First-principles data

ScAl2N3 (Cmc21) by hybrid DFT (HSE06) → formation enthalpy -1.6 eV per atom
WPaTlO6 (Ima2) by DFT (r2SCAN) → formation enthalpy -2.7 eV per atom
double perovskite cesium sodium yttrium fluoride by DFT (r2SCAN) → formation enthalpy -3.6 eV per atom
Pt5BaSi3 (Cmcm), NSP calculation by DFT (r2SCAN) → formation enthalpy -0.9 eV per atom
Bi2CoHf4 (I4/mcm) by DFT (r2SCAN) → formation enthalpy -0.3 eV per atom
Cs2NaPdCl6 (P4/mmm) by r²SCAN+rVV10 → formation enthalpy -1.7 eV per atom
ScIrZn2 (Fm-3m) by DFT (r2SCAN) → formation enthalpy -0.5 eV per atom
MgLi4Si (P6/mmm) by DFT (PBE) → formation enthalpy -0.2 eV per atom
Fe2AgRbO4 (P6322) by r²SCAN+U → formation enthalpy -1.3 eV per atom
SnOsTa (F-43m) by DFT (PBE) → formation enthalpy 0.0 eV per atom
InTlNa2Te4 (I-4) by hybrid DFT (HSE06) → formation enthalpy -0.6 eV per atom
MnPF6I (Imma) by hybrid DFT (HSE06) → formation enthalpy -2.5 eV per atom
KH4BO4 (I-4) by r²SCAN+rVV10 → formation enthalpy -1.6 eV per atom
Ni3W (P63/mmc) by DFT (r2SCAN) → formation enthalpy 0.0 eV per atom
MnAg2TeO6 (P-31c) by DFT (PBE) → formation enthalpy -0.9 eV per atom
LiFeTe2 (I-42d) by r²SCAN+rVV10 → formation enthalpy -0.4 eV per atom
AlYC (Cmcm) by DFT (r2SCAN) → formation enthalpy -0.5 eV per atom
barium hexafluorohafnate (R-3) by DFT (r2SCAN) → formation enthalpy -4.2 eV per atom
antimony(V) oxide (C2/c) by r²SCAN+rVV10 → formation enthalpy -1.5 eV per atom; vs expt.: formation enthalpy -971.9 kJ/mol (298 K, Barin thermochemical tables)
Co2YSi2 (I4/mmm) by DFT (PBE) → formation enthalpy -0.8 eV per atom
indium(I) chloride (P4/nmm) by r²SCAN+rVV10 → formation enthalpy -1.0 eV per atom; vs expt.: InCl (cubic, P213): formation enthalpy -186.2 kJ/mol (298 K)
NiRbGeO4 (P21/m) by DFT (r2SCAN) → formation enthalpy -1.6 eV per atom
Fe2BrF5 (Imm2) by r²SCAN+rVV10 → formation enthalpy -2.2 eV per atom
Be2CaAs2 (P-3m1) by r²SCAN+rVV10 → formation enthalpy -0.8 eV per atom
ZnCu2B2S5 (C2) by DFT (r2SCAN) → formation enthalpy -0.5 eV per atom
GaNaSiS4 (I222) by HSEsol → formation enthalpy -1.0 eV per atom
NaHF2 (I4/mcm) by hybrid DFT (HSE06) → formation enthalpy -2.3 eV per atom; vs expt.: NaHF2 (R-3m): formation enthalpy -216.6 kcal/mol (298 K)
NaOH (Fddd) by DFT (PBE) → formation enthalpy -1.3 eV per atom; vs expt.: NaOH (rhombic, Cmcm): formation enthalpy -425 kJ/mol, or -1.47 eV/atom (298 K)
IrW4BC3 (P63mc) by DFT (r2SCAN) → formation enthalpy -0.2 eV per atom
MnAgF4 (P-1) by r²SCAN+U+rVV10 → formation enthalpy -2.2 eV per atom
CsCl-type PbLi by DFT (r2SCAN) → formation enthalpy -0.3 eV per atom; vs expt.: formation enthalpy -61.2 kJ/mol (β-brass type, 298 K)
LaCa3SbTe3 (Pmma) by DFT (r2SCAN) → formation enthalpy -1.8 eV per atom